Simulation summary

Compound  Symmetry  Case  experiment  Functional  Remark  εs
rutile GeO2  P42/mnm  at 6 GPa  GeO2 (P42/mnm) at ambient pressure: static permittivity = 14.5 (single crystal, in the basal plane, infrared reflectance)  DFT (PBEsol)  -  13.1
hexagonal zinc sulfide  -  -  ZnS (sphalerite, F-43m): static permittivity = 8.32 (single crystal, clamped (constant strain))  DFT-LDA  -  8.6
wurtzite magnesium oxide  -  at 3 GPa  MgO (phase not stated) at ambient pressure: static permittivity = 9.9 (77 K, microwave)  DFT (PBEsol)  -  6.8
tetragonal PbTiO3  P4mm  -3.6% biaxial strain in the (001) plane, other dimensions held  unstrained PbTiO3 (tetragonal perovskite, P4mm): static permittivity = 200 (298 K)  DFT (PBEsol)  doubtful  54.8
Mg2C2O3Se3  C2  -  -  DFT (PBE)  -  7.9
lithium zinc phosphide (LiZnP)  F-43m  ε_biax = +1% in the (001) plane  unstrained LiZnP (zincblende, F-43m): static permittivity = 9.6  DFT (PBE)  -  16.6
cesium silver antimony bromide (Cs2AgSbBr6)  Fm-3m  same cell size and shape as Cs2AgSbCl6  -  DFT (PBEsol)  -  11.6
KBaZrNbO6  F-43m  ε_biax = -0.8% in the (001) plane  -  DFT (PBEsol)  -  133.4